[PET-OMat-S (machine-learned potential)] Ti2Mo2Rh (I4/mmm): second-order elastic constant C44 = 78.59 GPa, Hill-averaged Poisson ratio = 0.309, polycrystalline longitudinal elastic wave velocity v_l = 6.033 km s⁻¹, shear sound speed (polycrystalline) = 3.174 km s⁻¹, Debye temperature derived from elastic moduli = 424.1 K
[MACE-MPA-0 (machine-learned potential)] ReB3 (R-3m): formation energy from the elements = 0.01 eV atom⁻¹
[GGA-PBEsol] B2 iron monosilicide, pressurized to 6 GPa: second-order elastic constant C44 = 124.2 GPa, Hill-averaged Poisson ratio = 0.293, polycrystalline longitudinal elastic wave velocity v_l = 8.226 km s⁻¹, shear sound speed (polycrystalline) = 4.452 km s⁻¹, Debye temperature derived from elastic moduli = 687.0 K [expt.: FeSi (P213) at ambient pressure: Debye temperature = 520 K]
[GFN1-xTB (tight binding)] Mo3SSe5 (P3m1) (remark: doubtful: it relaxed to a cell whose proportions differ from the given one's by over 8%): compression modulus = 35 GPa
[r2SCAN meta-GGA] ordered AlP0.5As0.5 (Pmc21), pressurized to 6 GPa: a = 3.850 Å, unit cell dimension b = 6.666 Å, lattice parameter c = 6.333 Å, mass per unit volume = 3.267 g/cc, average nearest-neighbor distance = 2.342 Å, shortest Al–neighbor distance in the first coordination shell = 2.323 Å
[r2SCAN+SOC] AuAg (Pmmn): V/N = 17.3 Å³/atom
[r2SCAN+D3(BJ)] ScV3O4Cl4 (Fmm2): V/N = 16.8 Å³/atom
[TM] YTaC2 (R-3m): formation energy from the elements = -0.61 eV atom⁻¹
[r2SCAN meta-GGA] K4HCl2Br (P2/m): mass per unit volume = 2.057 g/cc, average nearest-neighbor distance = 3.108 Å, a = 7.695 Å, unit cell dimension b = 4.445 Å, lattice parameter c = 7.711 Å, angle β between the conventional lattice vectors a and c = 109.4 degrees
[GGA-PBEsol] RuGe2 (I4/mcm): compression modulus = 172 GPa
[PET-MAD-S 1.6+D3(BJ) (machine-learned potential)] AsSeCl (C2/m): formation energy from the elements = -0.44 eV atom⁻¹
[PET-OMat-S (machine-learned potential)] Pd2Cd5Ag (Cmmm) (remark: doubtful: it relaxed to a cell whose proportions differ from the given one's by over 8%): formation energy from the elements = -0.22 eV atom⁻¹
[GW (G0W0@r2SCAN)] SrSb2SnO6 (R3), +4.5% uniaxial deformation along [0001]: calculated minimum vertical band gap = 4.929 eV
[GGA-PBEsol] AlB2-type chromium diboride (P6/mmm), +2.25% (11-20) biaxial strain: V/N = 7.6 Å³/atom [expt.: unstrained CrB2 (P6/mmm): volume = 7.82 Å³/atom (diffraction)]
[PET-OMat-S (machine-learned potential)] TiAg (Pmma), -1.2% (010) biaxial strain: E_strained − E_unstrained = 1.845 meV/atom, mean in-plane normal stress in the tension-positive convention = -1.472 GPa
[GGA-PBEsol] MnPd7 (Fm-3m) (remark: not the ground state): VRH shear modulus G = 62.01 GPa, Young's modulus (Voigt–Reuss–Hill average) = 167.9 GPa, second-order elastic constant C11 = 239.0 GPa, second-order elastic constant C12 = 168.7 GPa, second-order elastic constant C44 = 90.61 GPa, Hill-averaged Poisson ratio = 0.354